Calculations on Mo4CoB3 in I4/mcm with PBE yield a compression modulus of 302 GPa.
With PBE, we obtain for CaNi3 in No. 166 a compression modulus of 106 GPa.
With r2SCAN, we obtain for YNi3B in No. 221 a compression modulus of 161 GPa.
Calculations on alpha-Sr2VO4 with r²SCAN+rVV10 yield a compression modulus of 153 GPa. In the lab, it shows a bulk modulus of 135 GPa (powder, Vinet fit).
With PBE, we obtain for A15 Zr3Au a compression modulus of 119 GPa.
Calculations on CaCoSi2O6 pyroxene with r²SCAN+rVV10 yield a compression modulus of 127 GPa.
With r2SCAN, we obtain for Sr2BiVO6 in No. 36 a compression modulus of 59 GPa.
With r²SCAN+rVV10, we obtain for Tl2HgO2 in P21/c a compression modulus of 28 GPa.
With r2SCAN, we obtain for Y2Pd2In in No. 127 a compression modulus of 92 GPa.
With PBE, we obtain for B2 PtAl in No. 221 a compression modulus of 186 GPa.
With r²SCAN+rVV10, we obtain for Na5AgBi2 in I-42d a compression modulus of 24 GPa.
Calculations on BaIn2As2 in No. 194 with r²SCAN+rVV10 yield a compression modulus of 50 GPa.
With r2SCAN, we obtain for NaSiH3 in No. 8 a compression modulus of 14 GPa.
With r²SCAN+rVV10, we obtain for RbGeI3 in P212121 a compression modulus of 13 GPa.
Calculations on ordered ThSe1.5S0.5 in No. 189 with r²SCAN+rVV10 yield a compression modulus of 99 GPa.
Calculations on ReFe3B2 in No. 191 with PBE yield a compression modulus of 303 GPa.
Calculations on Tl2CaO4 in No. 227 with r²SCAN+rVV10 yield a compression modulus of 119 GPa.
With PBE, we obtain for rutile SnO2 in P42/mnm a compression modulus of 172 GPa. Measurements on it find a bulk modulus of 205 GPa.
Calculations on Ni5Al3 in No. 65 with r2SCAN yield a compression modulus of 188 GPa.
Calculations on ReNiOs in No. 11 with r2SCAN yield a compression modulus of 357 GPa.
Calculations on MgCuP in No. 62 with r2SCAN yield a compression modulus of 101 GPa.
Calculations on Be2As2O7 in No. 1 with r²SCAN+rVV10 yield a compression modulus of 54 GPa.
Calculations on YCo3OsB4 in No. 7 with r2SCAN yield a compression modulus of 229 GPa.
Calculations on CrCoB2 in No. 59 with PBE yield a compression modulus of 301 GPa.